DFT results

Calculations on trigonal Mg2HfPt3 (space group P-3m1) with SevenNet-l3i5 (machine-learned potential) yield a cell volume per atom of 17.2 Å3/atom.
With r2SCAN, we obtain for tetragonal CaIr4Si2 (space group P4_2/mnm) a cell volume per atom of 15.7 Å3/atom.
With MACE-MPA-0 (machine-learned potential), we obtain for orthorhombic HfZr2TiN2 (space group Amm2) a cell volume per atom of 15.1 Å3/atom.
With PBEsol, we obtain for InAlSe2 (space group P-1) a cell volume per atom of 25.9 Å3/atom.
Calculations on monoclinic La2YIn3Se6 (space group C2/m) with HSE06 yield a cell volume per atom of 30.8 Å3/atom.
Calculations on CoGe (space group Pnma) with r2SCAN+rVV10 yield a cell volume per atom of 12.7 Å3/atom.
Calculations on hexagonal Y2Fe3Al (space group P6_3/mmc) with r2SCAN yield a cell volume per atom of 17.7 Å3/atom.
With r2SCAN, we obtain for orthorhombic Pt3ZnPb2 (space group Cmcm) a cell volume per atom of 20.1 Å3/atom.
Calculations on triclinic Ge2SSe3 (space group P-1) with rev-vdW-DF2 yield a cell volume per atom of 22.6 Å3/atom.
With PBEsol, we obtain for monoclinic ZnCdHg4Se2Te4 (space group C2) (remark: doubtful: it relaxed to a cell whose proportions differ from the given one's by over 8%) a cell volume per atom of 27.9 Å3/atom.
Calculations on tetragonal TaMo2B2 (space group P4/mbm) with PBEsol yield a cell volume per atom of 11.6 Å3/atom.
With rVV10+U, we obtain for scheelite-type SrMoO4 (space group I4_1/a) a cell volume per atom of 14.9 Å3/atom. As measured, SrMoO4 (I41/a) has a volume of 14.59 Å³/atom (diffraction).
Calculations on orthorhombic TiNbPd14 (space group Cmmm) with GFN1-xTB (tight binding) yield a cell volume per atom of 15.5 Å3/atom.
Calculations on L12 Fe3Pt with PET-OMat-S (machine-learned potential) yield a cell volume per atom of 13.1 Å3/atom. Experiment gives it a volume of 14.49 Å³/atom (diffraction).
With PET-OMat-S (machine-learned potential), we obtain for orthorhombic Ir4Ni2Pd3 (space group Immm) a cell volume per atom of 14.0 Å3/atom.
Calculations on orthorhombic ScAgTe2O8 (space group Cmmm) with r2SCAN yield a cell volume per atom of 12.6 Å3/atom.